## YCuSi [P63/mmc]
r²SCAN results
plasma frequency along the a axis: 3.2 eV
Drude plasma energy ħω_p in the c direction: 2.0 eV

## Pb3Ga3SbSi2O14 [P321]
r²SCAN results
remark: has imaginary modes; without LO-TO splitting
highest Γ-point phonon frequency: 980 cm⁻¹

## orthorhombic SnAl<sub>2</sub>S<sub>4</sub> [Cccm], electron carriers
r²SCAN with spin–orbit coupling results
(PF/τ)_max (300 K): 5.5 ×10¹⁰ W/(m K² s)
(PF/τ)_max (600 K): 17 ×10¹⁰ W/(m K² s)
(PF/τ)_max (900 K): 29 ×10¹⁰ W/(m K² s)

## In2GeTe [I-42d], at 600 K
r²SCAN+rVV10 results
median phonon mean free path for heat conduction: 41 nm
median group velocity v<sub>g</sub> of the heat carriers: 1.7 km/s
median relaxation time of heat-carrying phonons: 24 ps

## tetragonal GaFeNiO<sub>4</sub> [P4<sub>1</sub>22]
HSE06 results
high-frequency dielectric constant ε<sub>∞</sub>: 4.47
refractive index n: 2.11
double refraction: 0.009
optical reflectivity at photon energies below E<sub>g</sub>: 0.128
clamped-ion polarisability: 9.24 Å³ per formula unit

## trigonal V<sub>2</sub>FeAg<sub>2</sub>RbO<sub>8</sub> [P-3]
r²SCAN+U results
one-dimensional rms displacement of Rb atoms at 298 K: 0.120 Å
one-dimensional rms displacement of Ag atoms at 298 K: 0.119 Å
one-dimensional rms displacement of Fe atoms at 298 K: 0.080 Å
one-dimensional rms displacement of V atoms at 298 K: 0.076 Å
one-dimensional rms displacement of O atoms at 298 K: 0.108 Å

## cubic Sn<sub>2</sub>K<sub>2</sub>O<sub>3</sub>, electron carriers
HSE06 with spin–orbit coupling results
600 K Seebeck coefficient when doped to 1e+18 carriers per cubic centimeter: -615 uV/K
600 K Seebeck coefficient when doped to 1e+19 carriers per cubic centimeter: -418 uV/K
600 K Seebeck coefficient when doped to 1e+20 carriers per cubic centimeter: -234 uV/K
600 K Seebeck coefficient when doped to 1e+21 carriers per cubic centimeter: -113 uV/K

## orthorhombic ZnSr<sub>2</sub>SbP [Cmc2<sub>1</sub>], for T = 300 K
r²SCAN+rVV10 results
median speed of heat-carrying phonons along the highest-κ direction: 1.5 km/s
median lifetime of heat-carrying phonons along the direction of highest thermal conductivity: 10 ps

## Mg2MoO4 [P4122]
r²SCAN+U and HSE06 results
maximum longitudinal piezoelectric stress coefficient: 0.00 C/m2
maximum d<sub>33</sub> over all directions: 0.0 pC/N
maximum piezoelectric strain constant in shear: 0.6 pC/N
magnitude of the hydrostatic piezoelectric strain constant: 0.0 pC/N
longitudinal piezoelectric g constant maximised over direction: 0.0 mV m/N
largest squared thickness coupling factor: 0.0 %

## CsNdS2 [P63/mmc]
r²SCAN and r²SCAN+rVV10 results
high-frequency dielectric constant ε<sub>∞</sub>: 4.68
vibrational part of the static dielectric constant: 7.43
refractive index n: 2.16
double refraction: 0.163
optical reflectivity at photon energies below E<sub>g</sub>: 0.135
clamped-ion polarisability: 16.2 Å³ per formula unit

## rhombohedral Zn<sub>4</sub>TeSe<sub>3</sub> [R3m], electron carriers
r²SCAN with spin–orbit coupling results
300 K Seebeck coefficient when doped to 1e+18 carriers per cubic centimeter: -232 uV/K
300 K Seebeck coefficient when doped to 1e+19 carriers per cubic centimeter: -82 uV/K
300 K Seebeck coefficient when doped to 1e+20 carriers per cubic centimeter: -23 uV/K

## rhombohedral SmTlSe<sub>2</sub> [R-3m]
r²SCAN with spin–orbit coupling results
undoped Seebeck coefficient α at 900 K (scattering rate ∝ DOS): 737 uV/K

## monoclinic TbMoO4F [P21/c]
r²SCAN results
r.m.s. amplitude of vibration of oxygen parallel to the a axis at 298 K: 0.108 Å
root-mean-square displacement of oxygen atoms along b at 298 K: 0.104 Å
rms thermal displacement of O atoms parallel to c at 298 K: 0.104 Å
r.m.s. amplitude of vibration of fluorine parallel to the a axis at 298 K: 0.112 Å
root-mean-square displacement of fluorine atoms along b at 298 K: 0.099 Å
rms thermal displacement of F atoms parallel to c at 298 K: 0.096 Å

## Ba3B2N4 [P212121]
r²SCAN results
cell volume per atom: 19.4 Å^3/atom
experimental value: volume = 19.25 Å³/atom (diffraction)

## tetragonal SnZn<sub>2</sub>Te<sub>4</sub> [P-42m], electron carriers
HSE06 with spin–orbit coupling results
900 K Seebeck coefficient when doped to 1e+18 carriers per cubic centimeter: -118 uV/K
900 K Seebeck coefficient when doped to 1e+19 carriers per cubic centimeter: -181 uV/K
900 K Seebeck coefficient when doped to 1e+20 carriers per cubic centimeter: -121 uV/K

## arsenopyrite-type RhP<sub>2</sub>, for T = 300 K
r²SCAN results
a-axis phonon thermal conductivity κ<sub>ph</sub>: 41 W/(m K)
κ<sub>lat</sub> (b axis): 46 W/(m K)
lattice thermal conductivity along [001]: 45 W/(m K)

## hexagonal Gd2O3 [P-3m1], at 300 K
r²SCAN results
50% thermal conductivity accumulation frequency: 70 cm⁻¹
90% thermal conductivity accumulation frequency: 307 cm⁻¹

## Ba2LuRuO6 [Fm-3m], at 600 K
r²SCAN results
size of cubic forces relative to harmonic forces in per cent for classical thermal motion: 22
% of heat-carrying phonon scattering from 4ph processes: 20
coherence contribution to lattice thermal conductivity in percent: 10

## orthorhombic CrFeMgO<sub>4</sub> [Imma], for T = 300 K
r²SCAN+U results
cutoff frequency for 50% of the phonon heat transport in 100 nm grains: 114 cm⁻¹
cutoff frequency for 90% of the phonon heat transport in 100 nm grains: 294 cm⁻¹

## rhombohedral AgY<sub>2</sub>F<sub>7</sub> [R-3m], electron carriers
r²SCAN with spin–orbit coupling results
300 K Seebeck coefficient when doped to 1e+18 carriers per cubic centimeter: -484 uV/K
300 K Seebeck coefficient when doped to 1e+19 carriers per cubic centimeter: -290 uV/K
300 K Seebeck coefficient when doped to 1e+20 carriers per cubic centimeter: -120 uV/K
300 K Seebeck coefficient when doped to 1e+21 carriers per cubic centimeter: -19 uV/K

## Ag3SeO3F3 [R3], holes
HSE06 with spin–orbit coupling results
300 K Seebeck coefficient when doped to 1e+18 carriers per cubic centimeter: 762 uV/K
300 K Seebeck coefficient when doped to 1e+19 carriers per cubic centimeter: 563 uV/K
300 K Seebeck coefficient when doped to 1e+20 carriers per cubic centimeter: 366 uV/K
300 K Seebeck coefficient when doped to 1e+21 carriers per cubic centimeter: 175 uV/K

## monoclinic C<sub>6</sub>H<sub>14</sub>N<sub>4</sub> [C2/c]
r²SCAN+rVV10 results
upper limit of the phonon spectrum: 3111 cm⁻¹
DOS-weighted average phonon frequency ω<sub>av</sub>: 1277 cm⁻¹
Debye temperature from the mean lattice vibrational frequency: 2450 K
maximum phonon gap: 1271 cm⁻¹
phonon zero-point energy E<sub>ZP</sub>: 237.6 meV atom⁻¹
constant-volume specific heat (Cv, 298 K): 1.43 kJ/(kg K)

## monoclinic GaSbF<sub>6</sub> [C2/m]
r²SCAN results
remark: has imaginary modes; without LO-TO splitting
highest Γ-point phonon frequency: 592 cm⁻¹

## trigonal Bi<sub>2</sub>Sr<sub>2</sub>Te<sub>5</sub> [P-3m1], for T = 300 K
r²SCAN+rVV10 results
cutoff frequency for 50% of the phonon heat transport in 100 nm grains: 39 cm⁻¹
cutoff frequency for 90% of the phonon heat transport in 100 nm grains: 96 cm⁻¹